r2SCAN gives In<sub>5</sub>RuY [No. 123] a shear elastic modulus of 42 GPa and a modulus of elasticity of 108 GPa. r²SCAN+rVV10 gives Mn2AlCr3Se8 [R-3m] a shear elastic modulus of 30 GPa and a modulus of elasticity of 80 GPa. r²SCAN+rVV10 predicts that Cs2UF7 [P21/c] has an E<sub>form</sub> of -3.55 eV/atom. HSE06 predicts that In<sub>12</sub>Sb<sub>3</sub>PO<sub>28</sub> [No. 12] has a cell volume per atom of 11.7 Å^3/atom. r2SCAN gives F<sub>i</sub> in Mo<sub>4</sub>N<sub>3</sub> [No. 44] (remark: with one N atom pushed out of its site) a ΔV on adding one F atom of 10.0 Å³. G0W0 from r²SCAN (with r²SCAN's spin-orbit coupling added) gives Sn<sub>2</sub>TiO<sub>6</sub> [No. 113] a calculated E<sub>g</sub>,dir − E<sub>g</sub> (G0W0+SOC) of 0.00 eV. r²SCAN+rVV10 gives the (103) surface of CuHg2BSe4 [I-4] a γ<sub>surf</sub> of 0.48 J/m². r²SCAN+rVV10 gives the (201) surface of Hg2I3Br [Cm] a γ<sub>surf</sub> of 0.23 J/m². r2SCAN gives NiThBN [No. 129] a calculated band gap E<sub>g</sub> of 0.00 eV. r2SCAN gives MnFe2Sn3 [Cmmm] an elongation ratio of the Wulff shape of 1.04, a flatness of the equilibrium crystal shape of 1.022, an average surface energy γ<sub>avg</sub> of the Wulff particle of 1.05 J/m², a 5 nm particle formation energy of 0.179 eV/atom and a sphericity of the Wulff shape of 0.94. r2SCAN predicts that CeBa<sub>6</sub>O<sub>8</sub> [No. 225] has a calculated band gap E<sub>g</sub> of 2.59 eV. DD-r²SCANH with spin-orbit coupling predicts that Sb<sub>4</sub>Te<sub>3</sub>Se<sub>3</sub> [No. 26] has a calculated band gap E<sub>g</sub> of 0.93 eV. As measured, Sb2Se1.5Te1.5 (alloy) has an optical gap of 0.09 eV (optical properties). evGW0 predicts that MgLiN [No. 62] has a calculated band gap E<sub>g</sub> of 4.33 eV. In experiments on MgLiN (alloy, Fm-3m), the band gap is 3.2 eV (photoacoustic spectroscopy). r²SCAN+rVV10 predicts that orthorhombic SrGe<sub>2</sub> has a cell volume per atom of 26.6 Å^3/atom. Experimentally, SrGe2 (P-3m1) has a volume of 25.11 Å³/atom (diffraction). r2SCAN predicts that the Ga<sub>2</sub>Th<sub>3</sub> (100) surface [No. 127] has a γ<sub>surf</sub> of 1.30 J/m². r²SCAN+rVV10 gives Sc<sub>7</sub>Sb<sub>2</sub>Te<sub>2</sub> [No. 44] an incompressibility of 75 GPa.